Computed values

Within DFT-HSE06, a (110) thin film of CuNiY (about 9 Å thick (on the ordered crystal's own axes), with Ag for the outermost Cu) is found to have an average DOS within approximately ±0.2 eV of the Fermi level of 0.415 states/eV per atom.

Y at the Hf position in half-Heusler IrHfSb [F-43m] (1 in 16) was studied in DFT-HSE06, where its calculated largest E_g near the Fermi energy equals 1.606 eV and its calculated ε(lowest unoccupied) − ε(highest occupied) equals 0.000 eV.

tetragonal Ni8Mo [I4/mmm] was studied in EAM (force field), where its volume equals 11 Å³/atom.

Within DFT-r2SCAN, a neutral Ag vacancy (site 1 of 5) in Ag12CuIn3 [P4/mmm] (32-atom cell) is found to have an average DOS within approximately ±0.4 eV of the Fermi level of 0.306 states/eV per atom.

Within SevenNet-l3i5 (machine-learned potential), orthorhombic GaV3N [Cmcm] is found to have a formation energy of -0.7 eV atom⁻¹.

Within HISS, a neutral C vacancy (site 6 of 8) in monoclinic W3Si5C8 [Pm] (64-atom cell) is found to have an average DOS within approximately ±0.4 eV of the Fermi level of 0.153 states/eV per atom.

Within GAM, cubic InZnPtZr [F-43m] is found to have an average DOS within approximately ±0.2 eV of the Fermi level of 0.417 states/eV per atom and an average v_F of 5.383 10⁵ m/s.

Within B1WC, cubic FeLaBa2O6 [Fm-3m] (remark: not the ground state) is found to have a maximum local spin moment of 2.693 μ_B.

Within LDA (VWN), a sheet of orthorhombic GeS [Pnma] (4 layers) is found to have a calculated energy band gap of 1.1 eV. When GeS (Pnma) is measured, the band gap is 1.6 eV (nanostructure, 60 layers, absorption edge).

Si at the B position in monoclinic AgBO2 [C2/m] (1 in 8) was studied in DFT-PBEsol, where its energy of substitution equals 1.2 eV.

Within DFT-r2SCAN, monoclinic Ba2CPNBr2 [Cm] (remark: doubtful) is found to have an average P nearest-neighbor distance of 1.674 Å.

Within MACE-MPA-0+D3(BJ) (machine-learned potential), tetragonal NbN [I41md] is found to have a volume of 11 Å³/atom. In experiments on NbN (Fm-3m), the volume is 10.52 Å³/atom (diffraction).

Within DFT-PBEsol, neutral antisite Mg on the Pd sublattice in tetragonal PdMg5 [P4/mmm] (24-atom cell) is found to have an average DOS within approximately ±0.4 eV of the Fermi level of 0.395 states/eV per atom.

A 2D form of orthorhombic NiFe2Te2 [Ibam] (1 layer) was studied in rVV10, where its E_vac − E_F equals 4.3 eV.

Co substituting for Nb in Mg3Nb6O11 [P-3m1] (1 in 12) was studied in DFT-PBEsol, where its total magnetic moment per cell equals 2 μ_B and its maximum local spin moment equals 1.851 μ_B.

Within r2SCAN+rVV10, tetragonal CrPO5 [P4/n] (remark: doubtful) is found to have a cell length c of 4.433 Å.

delafossite GaCuO2 [R-3m] was studied in r2SCAN+D4, where its formation energy equals -1.5 eV atom⁻¹.

Within WC, a (010) thin film of Zn5Co2La (about 7 Å thick (on the ordered crystal's own axes), with Ga for the outermost Zn) is found to have an E_vac − E_F of 4.0 eV.

Sr4Pd5Zn3 [P-6m2] was studied in DFT-r2SCAN, where its cell parameter a equals 4.416 Å and its cell length c equals 16.90 Å.

A (100) slab of orthorhombic Cu2Au3Pd3 [Immm] (5.9 Å film) was studied in DFT-HSE06, where its calculated energy band gap equals 0.0 eV.

Within HISS+SOC, a (100) slab of tetragonal zircon VBiO4 (11.0 Å film) is found to have a CBM depth below vacuum of 4.6 eV.

Within DFT-PBEsol, a neutral Si vacancy (site 6 of 7) in SnSi7 [P21/m] (32-atom cell) is found to have an average DOS within approximately ±0.4 eV of the Fermi level of 0.171 states/eV per atom.

O substituting for Cl in rock-salt KCl [Fm-3m] (6.25% O) was studied in DFT-r2SCAN, where its total magnetic moment per cell equals 0.997 μ_B and its maximum local spin moment equals 0.781 μ_B.

Within DFT-PBEsol, CsK2At3 [P-3m1] is found to have a volume of 50 Å³/atom.

tetragonal CdAgRbSe2 [I-4m2] was studied in DFT-PBEsol, where its incompressibility equals 28 GPa.

orthorhombic GaMnMg2N4 [Pmn21] was studied in PET-OMat-S (machine-learned potential), where its min. optical phonon freq. at Γ (imag. as negative) equals 114.9 cm-1.

Within DFT (LDA), rhombohedral Ni2PdCo2 [R-3m] is found to have an average DOS within approximately ±0.2 eV of the Fermi level of 1.285 states/eV per atom, a spin polarisation near the Fermi level of -69.74 % and a maximum local spin moment of 1.648 μ_B.

Within DFT-HSE06, N at the O position (site 5 of 5) in triclinic NiBa2Te4O10Cl2 [P-1] (1 in 20) (remark: doubtful: the cell isn't fully relaxed) is found to have a calculated largest E_g near the Fermi energy of 2.019 eV, a calculated ε(lowest unoccupied) − ε(highest occupied) of 2.019 eV, a total magnetic moment per cell of 3 μ_B and a maximum local spin moment of 1.719 μ_B.

orthorhombic Si6CGe5 [C222] was studied in GFN1-xTB (tight binding), where its calculated ε(lowest unoccupied) − ε(highest occupied) equals 0.197 eV.

Within DFT-HSE06, tetragonal Y4Sb2PBi [P4/mmm] (remark: doubtful: it includes the strain energy of another functional's geometry) is found to have a formation energy of -1.4 eV atom⁻¹.

Within DFT-HSE06, a neutral Mg vacancy in cubic MgBa3O [Pm-3m] (40-atom cell, from the pure elements) (remark: doubtful: it includes the strain energy of another functional's geometry) is found to have an E_f of 0.7 eV.

Within DFT-r2SCAN, the (100) surface of CrPtNi3 [C2/m] (12.7 Å film) is found to have a specific surface energy of 2.2 J/m².